Calculated properties

At the r2SCAN+SOC level, the Al(Ga) defect in Hf2GaAs3 in P-4m2 (1 in 8) shows a density of states N(E) averaged over approximately EF ± 0.4 eV of 0.332 states/eV per atom. At the rev-vdW-DF2 level, a (001)-oriented TiAu2Zn2 surface in Cmcm (6.5 Å film) shows a vacuum work function of 4.6 eV. According to HSE, a (10-10)-oriented CaPd2NiGa4 surface in R-3m (6.0 Å film) has a theoretical VBM–CBM gap of 0.0 eV. At the r²SCAN level, the neutral V(Ba) defect (site 1 of 2) in barium dioxide in Cmce (24-atom cell) shows a total spin magnetic moment of the cell of 2 μB and a max. atomic spin moment ms of 0.287 μB. According to DFT-LDA, CaZr2Ir2 in Fmmm has a density of states N(E) averaged over approximately EF ± 0.4 eV of 0.638 states/eV per atom. At the HSE level, the Mo(Zr) defect in Mg3ZrCu4 in R-3m (1 in 4) shows a density of states N(E) averaged over approximately EF ± 0.4 eV of 0.349 states/eV per atom. At the r²SCAN level, Pb2CdSe2Te in P-3m1 shows a formation energy per atom of -0.6 eV atom⁻¹. Measurements on SnS (orthorhombic (GeS-type, Pnma)) find an electron affinity of 3.78 eV ((100) face, photoemission plus optical absorption). At the WC level, a (100)-oriented stannous sulfide surface in I4/m (11.1 Å film) shows an E_vac − E_CBM of 3.9 eV. According to MACE-MPA-0 (machine-learned potential), ordered ZnS0.1Te0.9 in Cm has an incompressibility of 46 GPa. According to r2SCAN+rVV10, Ca2Ni3O8 in C2/m has a formation energy per atom of -1.7 eV atom⁻¹. According to r2SCANh, Ga7AlP4As4 in R3m has a theoretical widest DOS gap near the Fermi level EF of 2.080 eV and a theoretical ε(lowest unoccupied) − ε(highest occupied) of 2.080 eV. At the DFT-LDA level, the W(Nb) defect in HfNb2C3 in P-3m1 (1 in 8) shows a substitutional energy of 1.3 eV. At the GGA-PBEsol level, a (11-20)-oriented LiTiTe2 surface in P-3m1 (9.7 Å film) shows a surface energy σ of 0.5 J m-2. At the r²SCAN level, the Sb(Te) defect (4-fold site) in Tl2SnTe5 in Fmmm (1 in 20) shows a substitutional energy of 0.3 eV. At the N12 level, a 2D slab of TaMoS2Se2 in P2/m (1 layer) (remark: doubtful: it includes the strain energy of another functional's geometry) shows a formation energy per atom of -0.9 eV atom⁻¹. According to MACE-MPA-0 (machine-learned potential), Zr7TiCo2Ag6 in I4mm has a formation energy per atom of -0.1 eV atom⁻¹.